Task: estimate the EAM (force field) result for L12 TaCo3 (+1.6% biaxial strain in the (111) plane) (remark: without LO-TO splitting).
Answer: maximum zone-center phonon frequency (no LO-TO splitting) 278 cm^-1

Task: estimate the BEEF-vdW result for LuCuGa (P63/mmc).
Answer: density of states N(E) averaged over approximately E_F ± 0.2 eV 0.553 states/eV per atom

Q: What does HSE06 give for VRhZn (P4/nmm) (remark: without LO-TO splitting)?
A: The maximum zone-center phonon frequency (no LO-TO splitting) is 371 cm^-1.

Q: What does r2SCAN give for KNaCdSiS2Se2 (P1)?
A: The V/N is 25 Å3/atom.

Q: What does PBEsol give for AlB2-type HfB2 (P6/mmm) (-1% uniaxial strain along [1-100])?
A: The theoretical energy band gap is 0.0 eV.
Experiment gives unstrained HfB2 (P6/mmm) a band gap of 0 eV (a metal, no gap).

Task: estimate the r²SCAN+D3(BJ) result for Pt3TeS2Se3 (Cm) (-2% uniaxial strain along [010]).
Answer: lowest q = 0 optical phonon frequency ν_opt (minus sign if imaginary) 66.94 cm^-1

Q: What does r2SCAN give for HfTiP (P-62m)?
A: The ab-plane electron-phonon resistivity at 300 K is 95.03 μΩ cm, the phonon-induced electrical resistivity in the c direction at 300 K is 133.4 μΩ cm, the EPC constant λ is 0.475 and the mean free path of electrons at 300 K is 2.733 nm.

Q: What does PET-OMat-S (machine-learned potential) give for La3AuN3 (P4/mmm) (remark: without LO-TO splitting)?
A: The maximum zone-center phonon frequency (no LO-TO splitting) is 559 cm^-1.

Task: estimate the r2SCAN result for insoluble anhydrite (CaSO4) (-1.6% uniaxial strain along [100]).
Answer: V/N 13 Å3/atom
In experiments on unstrained CaSO4 (Cmcm), the volume is 12.72 Å³/atom (diffraction).

Task: estimate the PBEsol result for TlMgGaCl6 (P312).
Answer: elastic stiffness constant C13 15.43 GPa, elastic stiffness constant C33 24.02 GPa, elastic stiffness constant C44 8.91 GPa, Poisson's ratio (Voigt–Reuss–Hill average) 0.320, longitudinal sound velocity v_l (polycrystalline) 3.183 km s⁻¹ and transverse sound velocity v_t of the polycrystalline aggregate 1.640 km s⁻¹

Task: estimate the HSE06+D3(BJ) result for NbBTe (R-3m).
Answer: incompressibility 110 GPa

Task: estimate the MACE-MPA-0+D3(BJ) (machine-learned potential) result for Sc2WN4 (Fddd).
Answer: E_form -1.2 eV/atom

Task: estimate the LDA result for SnSe2O6 (P21/c) (+2.4% biaxial strain in the (100) plane, other dimensions held).
Answer: theoretical energy band gap 3.2 eV

Task: estimate the PBEsol result for LiBiTi2O6 (Pmm2) (remark: without LO-TO splitting).
Answer: maximum zone-center phonon frequency (no LO-TO splitting) 795 cm^-1

Task: estimate the optB88-vdW result for Ba3SnO4 (I4/mmm) (remark: without LO-TO splitting).
Answer: maximum zone-center phonon frequency (no LO-TO splitting) 472 cm^-1

Q: What does r2SCAN give for Pb4MgS5 (R-3m) (at 0.5 GPa)?
A: The lowest q = 0 optical phonon frequency ν_opt (minus sign if imaginary) is 32.88 cm^-1.

Q: What does r2SCAN give for Pb5S2Se2Te (R3m) (-1% uniaxial strain along [0001]) (remark: without LO-TO splitting)?
A: The maximum zone-center phonon frequency (no LO-TO splitting) is 221 cm^-1.

Task: estimate the PBEsol result for ZnMoPt6 (P4/mmm).
Answer: elastic stiffness constant C33 364.4 GPa, elastic stiffness constant C44 125.1 GPa, Poisson's ratio (Voigt–Reuss–Hill average) 0.325, longitudinal sound velocity v_l (polycrystalline) 4.672 km s⁻¹, transverse sound velocity v_t of the polycrystalline aggregate 2.380 km s⁻¹ and Debye temperature from elastic constants 323.6 K

Q: What does HSEsol give for AuZn (P4/nmm)?
A: The density of states N(E) averaged over approximately E_F ± 0.4 eV is 0.260 states/eV per atom.

Q: What does r2SCAN give for MoSi2-type Ti2Pd (I4/mmm)?
A: The lowest q = 0 optical phonon frequency ν_opt (minus sign if imaginary) is 151.9 cm^-1.

Q: What does PET-OMat-S (machine-learned potential) give for CuCd2InSe4 (Cm)?
A: The lowest q = 0 optical phonon frequency ν_opt (minus sign if imaginary) is 37.46 cm^-1.

Q: What does PBEsol give for Ag2ZnGeSeTe3 (Cm)?
A: The lowest q = 0 optical phonon frequency ν_opt (minus sign if imaginary) is 32.06 cm^-1.

Task: estimate the vdW-DF2 result for ScZr2 (I4/mmm).
Answer: incompressibility 74 GPa

Task: estimate the OFR2 result for Mg2Hf2Pd (I4/mmm).
Answer: V/N 20 Å3/atom

Task: estimate the PET-OMAD-S (machine-learned potential) result for Ge3Si5 (R3m) (-0.8% uniaxial strain along [0001]).
Answer: lowest q = 0 optical phonon frequency ν_opt (minus sign if imaginary) 55.27 cm^-1

Q: What does PBEsol give for LiCa2AgBr6 (R3) (on the lattice of LiCa2AgCl6)?
A: The lowest q = 0 optical phonon frequency ν_opt (minus sign if imaginary) is 41.43 cm^-1, the one-third of the trace of the high-frequency dielectric tensor is 4.154, the n_∞ (orientational average) is 2.038 and the extraordinary minus ordinary refractive index is 0.001.

Q: What does rVV10 give for NbS2 (P63/mmc)?
A: The E_form is -1.2 eV/atom.
In the lab, NbS2 (phase not stated) shows a formation enthalpy of -356 kJ/mol (298.15 K).

Q: What does HSE06 give for Sc2InGaN4 (Pm)?
A: The avg. NN distance at the Ga site (4 neighbors) is 1.992 angstrom.

Q: What does HSE06+D3(BJ) give for Ag2ThBr6 (P-31m)?
A: The incompressibility is 19 GPa.

Task: estimate the N12 result for AsRhF6 (R-3).
Answer: one-third of the trace of the high-frequency dielectric tensor 4.567 and n_∞ (orientational average) 2.137

Task: estimate the mBEEF result for TaPtAl (F-43m) (-2.4% uniaxial strain along [110]).
Answer: V/N 18 Å3/atom

Task: estimate the HSE12s result for NiPdZn2As2 (P-4m2) (-1.5% uniaxial strain along [100]).
Answer: density of states N(E) averaged over approximately E_F ± 0.2 eV 0.231 states/eV per atom, strain energy per atom 0.762 meV/atom and uniaxial stress (+ tensile, − compressive) -0.975 GPa